Formula & Space group & System & Method & Remark & Result & observed \\
\hline
hexagonal HgO & - & +1% uniaxial strain parallel to [112̄0] & r2SCAN+D3(BJ) & - & volume 16 Å³/atom & unstrained HgO (Imm2): volume = 16.13 Å³/atom (diffraction) \\
Cr₂MgO₄ & Fd3̄m & - & PET-OMat-S (machine-learned potential) & not the ground state & shear modulus (Hill average) 84.02 GPa; Young's modulus (Hill average) 215.9 GPa; elastic constant C11 252.3 GPa; elastic constant C12 124.7 GPa; elastic constant C44 101.0 GPa; Poisson's ratio (Hill average) 0.285 & - \\
Mn6ZnSiN2 & P4/mmm & - & r²SCAN & - & magnetic moment 2.0 μB/atom & - \\
GaAg₅Mn₂ & Pbam & - & PBEsol & not the ground state & formation energy 0.2 eV/atom & - \\
Al₃Hg₂IrHf₃ & P6̄2m & pressurized to 12 GPa & PBEsol & - & calculated band gap 0.0 eV & - \\
Ni₃Pt₅Fe₂ & C2/m & -2% uniaxial strain parallel to [010] & PBEsol & - & volume 13 Å³/atom & - \\
SbS2 & C2/m & started as C2/m & HSE06+D3(BJ) & - & calculated smallest direct gap 2.093 eV & - \\
Cu₆S₅Se & C222 & - & PET-OMat-S (machine-learned potential) & - & volume 18 Å³/atom & - \\
Al₅B₂P₅As₂ & Imm2 & - & PBEsol & - & electron effective mass 0.43 m_e & - \\
Ba₂CN₂Cl₂ & C2/m & - & r²SCAN & - & bulk modulus 39 GPa & - \\
BiAgBa & P6₃/mmc & -3% (112̄0) biaxial strain & MACE-MPA-0 (machine-learned potential) & - & volume 32 Å³/atom & unstrained BiAgBa (P63/mmc): volume = 32.17 Å³/atom (293 K, diffraction) \\
Fe3Ir & P4/mmm & - & TM & - & magnetic moment 2.2 μB/atom & - \\